Calculated properties

optB88-vdW run on ScSe (P-6m2) finished: atomic volume = 20.9 Å³/atom; vs lab value: ScSe (Fm-3m): volume = 20.09 Å³/atom (diffraction)